First-principles data

HSE06@PBE run on Hg2ZnSe3 (C2) finished: theoretical band gap = 1.7 eV
revPBE run on MnNiAl (P63/mmc), +1% uniaxial strain along [1-100] finished: theoretical band gap = 0.0 eV
HSE06@PBE run on Hf3GeO8 (Pmm2) finished: theoretical band gap = 3.6 eV
GW (G0W0@PBE) run on HfZrO4 (Pc) finished: theoretical band gap = 5.5 eV
B3LYP run on ScAlN2O8 (C2), lattice fixed to that of GaAlN2O8 finished: theoretical band gap = 6.2 eV
HSE06@PBE run on PdSe2O5 (C2/c), strained +6.75% in shear between [001] and [010] finished: theoretical band gap = 2.4 eV
RPBE run on cubic BaSnO3 (Pm-3m) finished: theoretical band gap = 0.5 eV; vs measured: band gap = 3.1 eV (perovskite)
HSE06 hybrid DFT run on AlInGa2O6 (P-3m1) finished: theoretical band gap = 3.9 eV
optB88-vdW run on ZrS2 (P-3m1) finished: theoretical band gap = 0.7 eV; vs measured: band gap = 1.68 eV (1T octahedral layered)
PBE0@PBE run on SnSi5 (I-4m2) finished: theoretical band gap = 1.4 eV
mBJ run on MnO2 (P42nm) finished: theoretical band gap = 1.7 eV; vs measured: MnO2 (β): band gap = 0.26 eV (thermal gap from intrinsic conduction, intrinsic conductivity vs temperature)
HSE06+D3(BJ)-ATM run on MgZnO2 (P3m1), at 15 gigapascals finished: theoretical band gap = 3.8 eV; vs measured: Mg0.5Zn0.5O (alloy): band gap = 4.5 eV (film)